Calculated properties

- Hg3PbTe4 [P-43m]: r²SCAN speed of sound (longitudinal, polycrystalline) 2.361 km/s, shear sound speed (polycrystalline) 0.676 km/s, Debye characteristic temperature from elastic data 67.83 K
- GaS (gallium(II) sulfide) [Pnnm]: HSE calculated minimum direct energy gap 3.235 eV, harmonic mean of the directional hole effective masses 0.655 mₑ; vs experiment: GaS (P63/mmc): smallest direct gap 3.05 eV
- Al₅Ru₃Ti [Imm2]: r²SCAN mean atomic volume 17 Å3/atom
- Ga₆As₃P₂Sb [Cm]: r²SCAN a-axis length 6.945 angstrom, length of lattice vector b 12.04 angstrom, c-axis lattice parameter 7.006 angstrom, theoretical density 4.964 g cm⁻³, ⟨d_NN⟩ 2.420 angstrom, lattice parameter β (conventional cell) 109.2 degrees
- Li2SnF6 [R3], on the lattice of Li2PbF6: HSE (remark: doubtful) harmonic mean of the directional hole effective masses 7.501 mₑ
- TaMoRu2Ni2Si6 [Cm], +2% uniaxial strain along [001]: BEEF-vdW calculated energy band gap 0.0 eV
- monoclinic arsenic telluride, +3% uniaxial strain along [001], other dimensions held: r2SCAN+rVV10 calculated minimum direct energy gap 0.628 eV; vs experiment: unstrained As2Te3 (monoclinic, C2/m): band gap 1.0 eV (0 K)
- anti-CdI2-type dititanium oxide [P3̄m1], -2% uniaxial strain along [1-100]: CHGNet 0.3.0 (machine-learned potential) mean atomic volume 12 Å3/atom
- InCo₂Ti₂ [P4/mbm]: GGA-PBEsol heat of formation -0.3 eV per atom
- NaB₆C [Amm2], +3% biaxial strain in the (001) plane: r²SCAN (remark: doubtful) harmonic mean of the directional hole effective masses 0.564 mₑ
- HfFe2Al [Fm-3m], +1% uniaxial strain along [110]: r²SCAN mean atomic volume 14 Å3/atom
- Mn₂Gd₂O₇ [C2/m], -3.6% uniaxial strain along [100]: GGA-PBEsol mean atomic volume 14 Å3/atom
- AgAu₂Y₃Cd₂Mg [Amm2], Amm2 order with 33% unlike pairs: HISS density of states within about 0.4 eV of the Fermi energy 0.541 states/eV per atom
- InAu₆Sb [I4/mmm]: r²SCAN C33 227.3 GPa, C44 17.76 GPa, Poisson's ratio (Voigt–Reuss–Hill average) 0.414, speed of sound (longitudinal, polycrystalline) 3.044 km/s, shear sound speed (polycrystalline) 1.167 km/s, Debye characteristic temperature from elastic data 146.9 K
- Ni₂NpSi₂ [I4/mmm]: HLE17 total magnetic moment per atom 0.0 μB/atom
- ordered Ti₀.₅Zr₀.₅O₂ [C2/m]: mBJ optical absorption threshold at 10 per micron 4.204 eV, spectral reflectance at 589 nm 13.57 %, real part of the complex refractive index at 589 nm 2.167, k (589 nm) 0.000, real part of the complex refractive index at 193 nm 2.243, k (193 nm) 1.229; vs experiment: Ti0.5Zr0.5O2 (Pbcn): refractive index 2.2 (film, at 500 nm)
- BaKAs [P6̄2m]: GGA-PBEsol K_0 27 GPa
- Bi₄Ag₂Mg₂Sr₃ [P3̄m1], -2.4% biaxial strain in the (0001) plane: r²SCAN mean atomic volume 30 Å3/atom
- Ag₂LiMg₃ [P4/mmm]: HSE (remark: doubtful: it includes the strain energy of another functional's geometry) heat of formation -0.2 eV per atom
- Hg₂Cu₉Ge [P4/mmm]: r²SCAN mean atomic volume 13 Å3/atom
- AlHg₂RbTe₄ [I222]: GW (G0W0@PBEsol) calculated minimum direct energy gap 2.105 eV
- HfSiGe₂O₈ [P1̄], P-1 order with 50% unlike pairs: r²SCAN mean atomic volume 10 Å3/atom
- GaInPSb [P4̄m2]: GGA-PBEsol heat of formation -0.1 eV per atom
- Zn₃Cd₃S₄Se₂ [C2/m]: MGGAC harmonic mean of the directional hole effective masses 0.502 mₑ